## NaKTaNbO6 in R3
SevenNet-l3i5 (machine-learned potential) results
remark: doubtful; without LO-TO splitting
top zone-centre optical mode: 898 cm⁻¹

## CaAl2Si2-type BaCd2As2 in P-3m1
vdW-DF results
remark: without LO-TO splitting
top zone-centre optical mode: 152 cm⁻¹

## YSc in P-6m2, +2.4% biaxial strain in the (0001) plane
PBEsol results
remark: without LO-TO splitting
top zone-centre optical mode: 201 cm⁻¹

## rutile tin dioxide, -1.5% uniaxial deformation along [001]
revPBE results
remark: without LO-TO splitting
top zone-centre optical mode: 678 cm⁻¹
measured: unstrained SnO2 (rutile, P42/mnm): highest zone-centre phonon = 776 cm⁻¹ (single crystal, B2g, Raman)

## CoNi₂PdSi₈ in #8
PET-OMat-S (machine-learned potential) results
remark: without LO-TO splitting
top zone-centre optical mode: 391 cm⁻¹

## As₄Hg₂InV in #82
PET-OMAD-S (machine-learned potential) results
remark: without LO-TO splitting
top zone-centre optical mode: 324 cm⁻¹

## PbZrO₃ (lead zirconate) in #99
PBE results
remark: without LO-TO splitting
top zone-centre optical mode: 536 cm⁻¹

## NiAs-type platinum monobismuthide
PBEsol results
remark: without LO-TO splitting
top zone-centre optical mode: 172 cm⁻¹

## GaInPt in #216
LDA results
remark: without LO-TO splitting
top zone-centre optical mode: 170 cm⁻¹

## MgPb₅Se₃Te₃ in #156
PET-OMat-S (machine-learned potential) results
remark: without LO-TO splitting
top zone-centre optical mode: 244 cm⁻¹

## TeMoSe6 in Pmm2
PET-MAD-S 1.6 (machine-learned potential) results
remark: without LO-TO splitting
top zone-centre optical mode: 402 cm⁻¹

## MoO₆W, 2D sheet
PET-MAD-S 1.6 (machine-learned potential) results
remark: without LO-TO splitting
top zone-centre optical mode: 1051 cm⁻¹

## CdTe (cadmium telluride)
PBEsol results
remark: without LO-TO splitting
top zone-centre optical mode: 143 cm⁻¹
measured: highest zone-centre phonon = 141 cm⁻¹ (Raman scattering)

## Cs₂CuI₆In in #225
MACE-MPA-0+D3(BJ) (machine-learned potential) results
remark: without LO-TO splitting
top zone-centre optical mode: 125 cm⁻¹

## GaInSb₂ in #156
RPBE results
remark: without LO-TO splitting
top zone-centre optical mode: 190 cm⁻¹

## 2H-copper aluminum oxide
rigid-ion Morse (force field) results
remark: without LO-TO splitting
top zone-centre optical mode: 979 cm⁻¹
measured: CuAlO2 (delafossite 3R, R-3m): highest zone-centre phonon = 773 cm⁻¹ (powder, 300 K, Raman spectroscopy)